AlMn (Pm$\bar{3}$m, no. 221), (110) biaxial strain, ε = -1.6% by PBEsol+DMFT => long-time d-shell moment in the paramagnet (maximum over sites) 2.360 Bohr magnetons, max. instantaneous d moment 2.828 Bohr magnetons
Al$_{3}$GaPSb$_{3}$ (Cm, no. 8) by r2SCAN meta-GGA => unit cell dimension a 14.04 angstrom, lattice parameter b 4.235 angstrom, unit-cell parameter c 7.344 angstrom, crystallographic density D$_{x}$ 4.226 g/cm³, mean distance to the closest neighbouring atom 2.524 angstrom, conventional-cell β 100.1 °
ScRhCuSi2 (I-4m2) by revTPSS => density of electronic states g(E) within roughly 0.2 eV on either side of the Fermi level 0.627 states/eV per atom
Cs$_{2}$SeCl$_{4}$Br$_{2}$ (I4/mmm, no. 139), +3% (001) biaxial strain, out-of-plane dimension fixed by DFT (PBEsol) => calculated minimum vertical band gap 2.535 eV
GeSn$_{4}$C (Cm, no. 8) by HSE06 hybrid DFT => frequency of the lowest Γ-point optical mode (negative values denote imaginary frequencies) 39.14 cm-1
Rh$_{2}$LaB$_{2}$C (I4/mmm, no. 139), constrained to the LaRh$_{2}$B$_{2}$N lattice by DFT-LDA => density of electronic states g(E) within roughly 0.2 eV on either side of the Fermi level 0.368 states/eV per atom
InRh$_{2}$Fe (P4/mmm, no. 123), [100] axis strained uniaxially by -4.5% by MACE-MPA-0 (machine-learned potential) (remark: without LO-TO splitting) => highest-frequency Γ mode without LO–TO splitting 208 cm-1
Cs$_{2}$TeSOF$_{4}$ (Cm, no. 8) by r2SCAN meta-GGA => frequency of the lowest Γ-point optical mode (negative values denote imaginary frequencies) 40.33 cm-1, mean high-frequency relative permittivity 2.571, n$_{avg}$ (long-wavelength limit, mean over directions) 1.604
Cu$_{3}$Au (P6$_{3}$/mmc, no. 194) by r2SCAN meta-GGA => V/N 13 Å^3/atom [measured: Cu3Au (Pm-3m): volume = 13.08 Å³/atom (diffraction)]
SnSi$_{3}$Ge$_{6}$ (Cm, no. 8), [010], [100] shear strain component = +1.12% by DFT (PBEsol) => calculated band-gap energy 0.2 eV
Cu$_{3}$BaO$_{4}$ (Cmmm, no. 65), (010) biaxial strain, ε = +3% by r2SCAN meta-GGA => net magnetization 0.1 μ_B/atom
HgZn4Te5 (I-4) by r2SCAN meta-GGA => second-order elastic constant C$_{33}$ 67.08 GPa, second-order elastic constant C$_{44}$ 30.49 GPa, highest Gamma-point phonon wavenumber of the calculated cell 178.7 cm-1, isotropic Poisson ratio (VRH) 0.296, longitudinal sound velocity v$_{l}$ (polycrystalline) 3.559 km s⁻¹, polycrystalline shear wave velocity 1.915 km s⁻¹